First-principles data

At the mBEEF level, a (110)-oriented HfCrRuAl surface (F-43m) (slab thickness = 19.8 Å) shows a computed band gap Eg of 0.00 eV. According to MVS, SrCu2Sn2 (P-1) has a computed band gap Eg of 0.00 eV. At the r2SCAN+SOC level, a (110)-oriented YHfCu4 surface (P4/mmm) (slab thickness = 9.4 Å) shows a computed band gap Eg of 0.00 eV. At the hybrid DFT (HSE06) level, the (10-10) surface of Ti3In3Al2 (P-62m) (6.4 Å film) shows a computed band gap Eg of 0.00 eV. According to HISS, Hf4Te7S (P3m1) (remark: doubtful) has a computed band gap Eg of 0.31 eV. When bulk AuAl (monoclinic B31, P21/m) is measured, the band gap is 0 eV (metallic, no gap). At the TASK level, a (001)-oriented AuAl surface (P4/nmm) (slab thickness = 5.3 Å) shows a computed band gap Eg of 0.00 eV. At the DFT (PBEsol) level, LaNi2GeN (Cmcm) shows a computed band gap Eg of 0.00 eV. At the DFT (LDA) level, a (100)-oriented Ag2SnS2Te surface (Cmc21) (slab thickness = 6.1 Å) shows a computed band gap Eg of 1.33 eV. According to hybrid DFT (HSE06), a (101)-oriented MgHf2Ir3 surface (P4/mmm) (slab thickness = 15.0 Å) has a computed band gap Eg of 0.00 eV. At the r2SCAN+D3(BJ)-ATM level, a two-dimensional (2D) nanosheet of IrSnSe4 (C2/m) (thickness of 4 layers) shows a computed band gap Eg of 0.00 eV. Experimentally, RbIO3 (R3m) has a band gap of 4.0 eV (powder). At the MS1 level, RbIO3 (Pmn21) shows a computed band gap Eg of 3.19 eV. According to hybrid DFT (HSE06), a (10-10)-oriented NbMn2 surface (P63/mmc) (slab thickness = 8.2 Å) has a computed band gap Eg of 0.00 eV.